DFT results

Q: What does rev-vdW-DF2//r²SCAN+rVV10 give for ZnMe2 adsorbed on Si(111), with one H on each top Si atom (coverage 0.87 per nm², intact) (remark: not checked against measurements)?
A: The adsorption energy, negative when adsorption is favourable is -0.24 eV.

Q: What does RPBE//rev-vdW-DF2 give for adsorbed Ru(cyclo-CCHCHCHCH) on the (10-11) facet of ruthenium (remark: the same calculation in rev-vdW-DF2 missed its lab check)?
A: The ΔE<sub>f</sub> (vs. Ru(s), CH<sub>4</sub>(g), H<sub>2</sub>(g)) is 6.60 eV.

Q: What does rev-vdW-DF2 give for Br* on Si-terminated Mo<sub>3</sub>Si(110) (* = surface-bound atom)?
A: The d(Br_ads–Si_surf), shortest is 2.46 angstrom and the d(Br_ads–Mo_surf), shortest is 2.79 angstrom.

Task: estimate the rev-vdW-DF2 result for the band of the umbrella of CH3 bonded to C (6 modes per cell) at the reacting site after the step O-H* + Mo(NtBu)2(NMe2)2 → O-Mo(NtBu)2(NMe2)* + HNMe2 on Q³ α-cristobalite SiO<sub>2</sub>(101) surface (4.9 SiOH nm⁻²) (1.6 nm² cell) (remark: such values missed their lab check in r2SCAN+rVV10; the product may have lower forms).
Answer: mean harmonic wavenumber weighted by IR intensity 1337 cm^-1

Task: estimate the r²SCAN+rVV10 result for MoOCl4 adsorbed on a full inhibitor layer of acetylacetone (enol) (bound by Hacac → C5H7O2* + ½ H2; 3.3 per nm²), less one molecule per cell, on bare Mo(110) (1.54 nm² cell) (remark: not checked against measurements).
Answer: molecular ΔE<sub>ads</sub> (negative for binding) -4.38 eV

Task: estimate the HISS result for Sn<sub>Si</sub> in beta-trisilicon tetranitride (P6<sub>3</sub>/m) (net spin 0 μB at charge 0 and 1 μB at charge -1) (remark: one charge is never the lowest (negative U)).
Answer: ΔQ (0/-1) 4.45 amu^½ Å and peak atomic displacement for the 0/-1 charge-state pair 0.34 angstrom

Q: What does LAK ΔSCF on r²SCAN geometries give for an In atom (with a share of the trapped electrons; neighbours O at 2.11, 2.15 and 2.18 Å; nearest metal In at 2.84 Å; 1.31 Å from the defect) at an O vacancy (charge 0; the missing O was bonded to 3 In and 1 Zn; nearest metals In at 1.3 Å, In at 2.1 Å, Zn at 2.2 Å, In at 2.9 Å and Ga at 3.0 Å) in am-InGaZnO<sub>4</sub> (remark: not checked against measurements; a learned potential made the glass)?
A: The In 3d binding energy relative to the average for indium in the defect-free film is 0.00 eV.

Task: estimate the ωB97M-V//PBE0-D3(BJ) result for the gas-phase reaction CoCl2 + H2 → CoHCl + HCl (remark: not checked against measurements).
Answer: reaction enthalpy ΔH<sub>r</sub> at T = 298 K 146.1 kJ/mol, Δ<sub>r</sub>G (298 K, 1 bar) 138 kJ/mol, Δ<sub>r</sub>G (500 K, 1 bar) 131 kJ/mol and Δ<sub>r</sub>G (700 K, 1 bar) 125 kJ/mol

Task: estimate the r²SCAN-D4//ωB97X-D3(BJ) result for the dissociation of TaCl<sub>4</sub>(OH) into TaCl<sub>3</sub>(OH) and Cl in the gas phase (remark: not checked against measurements).
Answer: bond dissociation energy at 0 K 3.97 eV

Q: What does HSE06 ΔSCF on r²SCAN+rVV10 geometries give for a Cl atom (bonded to Hf, and to Hf of the surface; one of 2 alike) of intact adsorbed HfCl4 on bare monoclinic HfO2(-111) (coverage 0.76 per nm²) (remark: its lab check passed, but had no case like this; partly dissociated, with a bond stretched by over 18%)?
A: The BE(Cl 2p3/2) relative to E<sub>vac</sub> of the surface prior to adsorption (single-line experimental calibration) is 203.81 eV.

Task: estimate the HSE06 on r²SCAN geometries result for a Ga atom (bonded to 4 O at 1.81 to 1.88 Å) in amorphous phase of In-Ga-Zn-O with 2:1:1 cation stoichiometry (defect-free, quenched sample 2) (remark: such values missed their lab check; a learned potential made the glass; the sign means little, as η is near 1).
Answer: ⁷¹Ga QCC (C_Q) -15.5 MHz

Q: What does ωB97M(2)//PBE0-D3(BJ) give for the gas-phase reaction Ir(CH2CHCHCH2)Cp → Ir(CH2CHCHCH2) + Cp (remark: not checked against measurements)?
A: The reaction enthalpy Δ<sub>r</sub>H at T = 298 K is 564.5 kJ/mol.

Q: What does ωB97M-V/SMD//B3LYP-D4 give for the aqueous cleavage of the Si-N bond of Si(NH2)2-NH in the ring Si(NH2)2NH(SiH2NH) (a cluster model of silicon nitride) by F⁻ (3 further explicit waters, etchant at 1 mol/L, associative path) (remark: this method missed its lab check; ωB97M-V's Si-N barriers are far below those from measured etch rates)?
A: The Gibbs free energy barrier at 25 °C (largest rise from the reactants or any preceding minimum) is 54.7 kJ/mol, the log10 k (Eyring, per bond, k in s⁻¹, 25 °C, 1 M etchant) is 3.2 and the common logarithm of the per-bond second-order rate constant k<sub>2</sub> in L mol⁻¹ s⁻¹ (Eyring theory, 25 °C, infinite dilution) is 3.2.

Task: estimate the HSE result for an O vacancy with added S near the interface of amorphous HfO2 on amorphous In3GaZn2O8 (0.1 Å into the amorphous HfO2 from interface 1) (remark: one site in one model).
Answer: net spin moment, q = +3 1 Bohr magnetons, shortest bond distance from the S atom, to a neighbouring O, charge state +3 1.587 angstrom, Q(S) from IAO analysis, charge state +3 0.37 e and largest atomic Hirshfeld spin population, on S, charge state +3 0.57 Bohr magnetons

Task: estimate the ωB97M-V//ωB97X-D3(BJ) result for the gas-phase dissociative ionization e⁻ + AlH2Cl → AlH2⁺ + Cl + 2 e⁻ (remark: not checked against measurements).
Answer: reaction threshold energy from thermochemistry at 0 K 12.18 eV

Q: What does transition-state theory on rev-vdW-DF2//r²SCAN+rVV10 give for the reaction [C5H5N]H* + Hf(NMe2)4 → [C5H5N]Hf(NMe2)3* + HNMe2 (Hf(NMe2)4 = tetrakis(dimethylamido)hafnium) at a full inhibitor layer of pyridine (bound by pyridine + H* → C5H6N*; 1.4 per nm²) on a-TiO<sub>2</sub> slab with 4.1 surface OH per nm² (1.46 nm² cell, gas at 10 Pa) (remark: not checked against measurements; a lower path may exist; from a constrained structure, not a true saddle; one patch of a glass that a learned potential made; the reference layer relaxed to a lower form; the top may be a constrained point on the way into the layer; with estimated vibrations)?
A: The log10 k<sub>fwd</sub> (k<sub>fwd</sub> in s⁻¹, adsorbed reactant) at 250 °C is 6.8.

Task: estimate the r²SCAN result for Na<sub>i</sub> in cubic boron nitride (remark: this charge state isn't settled).
Answer: minimum Na–B interatomic distance in charge state -1 1.81 angstrom

Task: estimate the ωB97X-D3(BJ) result for gaseous In(iPr-fmd)2⁻ (singlet, rearranged, anion of: bis(N,N'-diisopropylformamidinato)indium).
Answer: zero-point vibrational energy (ZPVE) 11.726 eV

Task: estimate the harmonic transition-state theory on optB88-vdW//rev-vdW-DF2 result for the elementary step Al(CH<sub>3</sub>)<sub>2</sub>BrCl* + * → Al(CH<sub>3</sub>)BrCl* + CH<sub>3</sub>* on Al-terminated Al<sub>3</sub>Ta(110) (remark: the same calculation in rev-vdW-DF2 missed its lab check on barriers; only an estimate, as no saddle converged).
Answer: decadic logarithm of the forward rate coefficient in s⁻¹ at 200 °C 1.3, decadic logarithm of the forward rate coefficient in s⁻¹ at 300 °C 3.1, decadic logarithm of the forward rate coefficient in s⁻¹ at 400 °C 4.4 and lg(k<sub>rev</sub>/s⁻¹) at 300 °C, site-normalised, unit coverages -0.3

Q: What does LAK + Boltzmann transport with a constant relaxation time give for LaRhSi<sub>3</sub> (I4mm) (r2SCAN structure) (remark: the same calculation in r2SCAN missed its lab check on Hall coefficients for a constant mean free path)?
A: The ordinary R<sub>H</sub> (B ∥ a, B → 0, 295 K) is 1.25 ×10⁻¹⁰ m³/C, the low-field ordinary Hall coefficient R<sub>H</sub> at 295 K for B ∥ c is 4.20 ×10⁻¹⁰ m³/C and the orientation-averaged normal Hall coefficient at 295 K (low field, negative for n-type conduction) is 2.23 ×10⁻¹⁰ m³/C.

Task: estimate the RPBE//rev-vdW-DF2 result for the reaction NiO(Cp)* → Ni(Cp)* + O* on Ni(111) (remark: this method puts whole depositions too far uphill).
Answer: energy of reaction with all species adsorbed separately -0.73 eV

Q: What does GGA-PBEsol give for antipolar orthorhombic (Pbca) ZrO2 with Al on 9.38% of the cation sites and V on 9.38% of the cation sites (stress-free, one quasi-random Zr26Al3V3O64 cell) (remark: not checked against measurements)?
A: The smallest of the three pseudocubic lattice parameters is 4.972 angstrom, the length of the middle pseudocubic axis is 5.049 angstrom and the longest pseudocubic lattice constant is 5.202 angstrom.

Task: estimate the r²SCAN+rVV10 result for (Al, Nb) co-doped monoclinic HfO<sub>2</sub> (P21/c) with 6.25% Al and 6.25% Nb on the cation sites (stress-free, one quasi-random Hf28Al2Nb2O64 cell).
Answer: ρ 9.611 g cm⁻³ and effective polar phonon frequency ω<sub>eff</sub> 341 cm^-1

Q: What does LDA give for ZrO<sub>2</sub> + 6.25 at.% Ge (cation basis), orthorhombic Pbca, antipolar (clamped to the polar phase's (111) plane at 0% biaxial strain, in its own lowest orientation, one quasi-random Zr30Ge2O64 cell) (remark: not checked against measurements)?
A: The smallest of the three pseudocubic lattice parameters is 4.982 angstrom, the length of the middle pseudocubic axis is 5.026 angstrom and the longest pseudocubic lattice constant is 5.205 angstrom.

Task: estimate the r²SCAN + Boltzmann transport with a constant mean free path result for D022 Al3V (I4/mmm) (r2SCAN structure) (remark: not checked against measurements).
Answer: orbital MR (B ⊥ I, Bλ = 100 T nm, three-axis average) 2.9 %, orbital MR (B ⊥ I, Bλ = 1000 T nm, three-axis average) 97 %, orbital Δρ/ρ (B ∥ I, three-axis average, Bℓ = 100 T nm) 0.65 % and orbital Δρ/ρ (B ∥ I, three-axis average, Bℓ = 1000 T nm) 10 %

Q: What does dielectric-dependent range-separated hybrid r²SCAN give for Se_Zr in free-standing monolayer 1T-ZrSe<sub>2</sub> (remark: the defect holds the carrier little better than the perfect sheet does; such values missed their lab check)?
A: The (2+/0) charge transition level above the VBM is -0.09 eV, the (2+/0) charge transition level below the CBM is 1.91 eV and the position of the +2/0 defect transition level relative to E<sub>vac</sub> is -6.58 eV.

Task: estimate the rev-vdW-DF2 result for an ordered monolayer of the phosphonic acid C12H27O3P (R-PO(OH)2 → RPO3H* + H*, R = dodecyl, H* on a surface anion) on clean (-111) surface of monoclinic ZrO<sub>2</sub> (4.51 molecules per nm², 2 per cell) (remark: this kind of calculation missed its lab check; such tilts were far too large; a proton has passed between the heads, so the equation gives their average form).
Answer: average angle between the molecular tails and the surface normal 37 deg

Task: estimate the scalar-relativistic r²SCAN result for a system of two uncharged Ti atoms in free space (lowest electronic state found, spin-unrestricted).
Answer: ⟨S²⟩ at 1.1 Å 1.00, ⟨S²⟩ at 1.2 Å 1.00, ⟨S²⟩ at 1.3 Å 1.00, ⟨S²⟩ at 1.4 Å 1.00, ⟨S²⟩ at 1.5 Å 1.00 and ⟨S²⟩ at 1.6 Å 2.01

Q: What does ωB97X-D3(BJ) give for the product complex of the gas-phase reaction SiCl3(CH2CH2CH3) + Si(OH)3(Si(OH)3) → Si(OH)3(SiCl2(CH2CH2CH3)) + SiCl(OH)3 (singlet; second reactant: a molecular model of an oxygen vacancy, which is an Si-Si bond; surface modeled: silica)?
A: The Si-Cl bond distance (bond that forms during the reaction) is 2.06 angstrom and the Si-Cl Mayer bond order (bond formed by the reaction) is 1.13.

In the lab, Zr5Pt3 (P63/mcm) shows a = 8.182, c = 5.384 Å (hexagonal Mn5Si3-type, 300 K, powder XRD).
Task: estimate the r²SCAN result for Zr<sub>5</sub>Pt<sub>3</sub> (P6<sub>3</sub>/mcm).
Answer: a-axis length 8.273 angstrom and lattice constant c 5.373 angstrom

Task: estimate the DLPNO-CCSD(T)/CBS//B3LYP-D4 plus ωB97M-V/SMD solvation with no outer waters result for the aqueous equilibrium [SiO2(OH)2]²⁻ + C2H5NO2 + H2O ⇌ [Si(C2H4NO2)(OH)5]²⁻ (ligand, in any protonation state: glycinate) (remark: not checked against measurements, and ωB97M-V/SMD's mean absolute error on binding constants is 8.1 log units).
Answer: log_10 K (25 °C) -2.0

Q: What does HSE06 (relaxed in HSE06) give for a substitutional nitrogen impurity (N_O) in an amorphous oxide of In and Ga in the atomic ratio 1:1 (at an O site originally bonded to Ga at 1.90 Å, Ga at 1.92 Å, In at 2.24 Å) (remark: a learned potential made the glass; not checked against measurements, and a related check on crystals missed; one site in one model; may include the glass's own relaxation)?
A: The (0/-) charge transition level below the CBM is 0.95 eV and the (0/-) charge transition level above the VBM is 1.71 eV.